{"formula": "VNi2Zn", "sg": "P4/mmm, No. 123", "xc": "r²SCAN", "mean atomic volume [A^3/atom]": 11.6}
{"formula": "UMn2Si2", "sg": "I4/mmm", "xc": "r²SCAN", "mean atomic volume [A^3/atom]": 16.6, "experiment": "volume 15.75 Å³/atom (diffraction)"}
{"formula": "Cs2YbMgBi2", "sg": "P-4m2, No. 115", "xc": "r2SCAN+rVV10", "mean atomic volume [A^3/atom]": 40.5}
{"formula": "CrF4", "sg": "P21/c, No. 14", "xc": "r2SCAN+U+rVV10", "mean atomic volume [A^3/atom]": 11.5, "experiment": "CrF4 (C2/c): volume 12.42 Å³/atom (diffraction)"}
{"formula": "K2CePu2S6", "sg": "C2/m, No. 12", "xc": "r2SCAN+rVV10", "mean atomic volume [A^3/atom]": 29.1}
{"formula": "La2NiSe", "sg": "Cmcm", "xc": "r2SCAN+rVV10", "mean atomic volume [A^3/atom]": 25.8}
{"formula": "SrCuBi2", "sg": "I4/mmm, No. 139", "xc": "r2SCAN+rVV10", "mean atomic volume [A^3/atom]": 27.6}
{"formula": "LaSeS", "sg": "P21/c, No. 14", "xc": "r²SCAN", "mean atomic volume [A^3/atom]": 24.6}
{"formula": "Tm3Au3Sb4", "sg": "I-43d", "xc": "r²SCAN", "mean atomic volume [A^3/atom]": 23.6}
{"formula": "Sc2Pd2Al", "sg": "Immm, No. 71", "xc": "r²SCAN", "mean atomic volume [A^3/atom]": 18.2}
{"formula": "FeGeSbO6", "sg": "P42nm, No. 102", "xc": "r2SCAN+U", "mean atomic volume [A^3/atom]": 10.5}
{"formula": "TlSeO2F", "sg": "P21/m, No. 11", "xc": "r2SCAN+rVV10", "mean atomic volume [A^3/atom]": 18.8}
{"formula": "Y3PdIn3Si2", "sg": "P-62m, No. 189", "xc": "r²SCAN", "mean atomic volume [A^3/atom]": 21.7}
{"formula": "Sn3Bi", "sg": "P4/mmm, No. 123", "xc": "r2SCAN+rVV10", "mean atomic volume [A^3/atom]": 29.6}
{"formula": "Hf6AuAl2", "sg": "P-62m, No. 189", "xc": "r²SCAN", "mean atomic volume [A^3/atom]": 20.4}
{"formula": "Ti6Bi2As", "sg": "P-62m", "xc": "r²SCAN", "mean atomic volume [A^3/atom]": 18.7}
{"formula": "Zr5Ge2", "sg": "C2/c, No. 15", "xc": "r²SCAN", "mean atomic volume [A^3/atom]": 21.1}
{"formula": "V6GaGe", "sg": "Pm-3, No. 200", "xc": "r²SCAN", "mean atomic volume [A^3/atom]": 13.6}
{"formula": "Rb2PuO2Cl4", "sg": "C2/m, No. 12", "xc": "r2SCAN+rVV10", "mean atomic volume [A^3/atom]": 25.6, "experiment": "volume 26.12 Å³/atom (100 K, diffraction)"}
{"formula": "V5Si", "sg": "Cmmm, No. 65", "xc": "r²SCAN", "mean atomic volume [A^3/atom]": 13.1}
{"formula": "Li9V5Si2O16", "sg": "P-1, No. 2", "xc": "r2SCAN+U", "mean atomic volume [A^3/atom]": 8.5}
{"formula": "CaNbRh", "sg": "P4/nmm, No. 129", "xc": "r2SCAN+rVV10", "mean atomic volume [A^3/atom]": 21.2}
{"formula": "Ba2CaGa2", "sg": "R-3m, No. 166", "xc": "r²SCAN", "mean atomic volume [A^3/atom]": 34.2}
{"formula": "SrMg2RhGa", "sg": "P4/mmm", "xc": "r²SCAN", "mean atomic volume [A^3/atom]": 24.0}
{"formula": "CsLiBeI4", "sg": "P21/m, No. 11", "xc": "r2SCAN+rVV10", "mean atomic volume [A^3/atom]": 37.1}
{"formula": "Mg5Au2Ga5", "sg": "C2/m", "xc": "r²SCAN", "mean atomic volume [A^3/atom]": 18.9}
{"formula": "La3ZnSi", "sg": "P-1, No. 2", "xc": "r²SCAN", "mean atomic volume [A^3/atom]": 29.4}
{"formula": "Er7IrI12", "sg": "R-3, No. 148", "xc": "r2SCAN+rVV10", "mean atomic volume [A^3/atom]": 36.1}
{"formula": "Rb3KAu2Bi2", "sg": "Pm", "xc": "r2SCAN+rVV10", "mean atomic volume [A^3/atom]": 37.2}
{"formula": "Sr2NiAl4Ge2", "sg": "I4/mmm, No. 139", "xc": "r²SCAN", "mean atomic volume [A^3/atom]": 20.6}
{"formula": "Sc4Ru2ZnSn", "sg": "R-3m", "xc": "r²SCAN", "mean atomic volume [A^3/atom]": 18.1}
{"formula": "NbVSi", "sg": "Pnma, No. 62", "xc": "r²SCAN", "mean atomic volume [A^3/atom]": 14.6}